Computed values

Task: estimate the r2SCAN result for monoclinic LaSbO₂Cl₂ (Pm).
Answer: computed least direct gap 2.97 eV

Task: estimate the r2SCAN result for orthorhombic Sn₂SeS (Pmn2₁).
Answer: electron effective mass 0.22 electron masses

Q: What does the Bethe-Salpeter equation (on r2SCAN's bands, from HSE06's gap) give for orthorhombic CuTiLi₄P₃ (Imm2) (gap: HSE06)?
A: The photon energy of the first bright exciton (counted from HSE06's gap) is 1.80 eV.

Task: estimate the HSE06 result for Ag2Te3 (C2).
Answer: computed least direct gap 1.18 eV

Task: estimate the r2SCAN result for hexagonal Zn₅Y (P6/mmm).
Answer: formation energy -0.34 eV per atom

Q: What does r2SCAN give for monoclinic Ti₂HoNaO₆ (Pm)?
A: The hydrostatic piezoelectric coefficient is 25.0 pC/N, the largest piezoelectric shear coefficient is 50.6 pC/N and the largest coupling of a shear thickness vibration is 19.9 %.

Q: What does r2SCAN+rVV10 give for tetragonal BeSb₂ (I4₁/amd)?
A: The volume is 25.8 Å³ per atom.

Task: estimate the r2SCAN+rVV10 result for K2BrClF2 (I4mm).
Answer: highest vibration at Γ, without the longitudinal shift 345 cm⁻¹, strongest Raman line between 120 and 400 cm⁻¹ 345 cm⁻¹, scattering efficiency of the strongest Raman line between 120 and 400 cm⁻¹ 741.8 10⁻⁹ per cm and steradian, scattering efficiency of all the Raman lines between 120 and 400 cm⁻¹, longitudinal ones aside 1036.4 10⁻⁹ per cm and steradian and share of the strongest Raman line between 120 and 400 cm⁻¹ in the spectrum's area 61 %

Q: What does HSE06 with spin-orbit coupling give for tetragonal La₂PbS₄ (I4̄2d)?
A: The excess of the least direct gap over the band gap by HSE06 with spin-orbit coupling is 0.27 eV and the narrowing of HSE06's band gap by spin-orbit coupling is 0.25 eV.

Task: estimate the r2SCAN result for tetragonal SnGaCuS₄ (I4̄).
Answer: computed least direct gap 1.25 eV

Task: estimate the PET-OMat result for rhombohedral CrYbN₂ (R3̄m).
Answer: rise of pressure for each kelvin at fixed volume and 300 K by a learned potential 3.97 MPa/K

Q: What does optB86b-vdW give for SnI2 (Cmc21)?
A: The volume is 41.2 Å³ per atom.

Q: What does r2SCAN give for tetragonal Na₃PO₄ (I4̄2m) (nonmagnetic calculation)?
A: The computed least direct gap is 5.31 eV.

Task: estimate the r2SCAN+D4 result for monoclinic BiTeO₃F (P2₁).
Answer: magnetic moment 0.00 μB per atom

Task: estimate the rev-vdW-DF2 result for PbO (P4/nmm).
Answer: volume 20.7 Å³ per atom
Experiment gives it a volume of 19.64 Å³/atom (diffraction).

Task: estimate the r2SCAN+rVV10, averaged at 300 K result for InGaS2 (P63mc).
Answer: mean hole mass 0.48 mₑ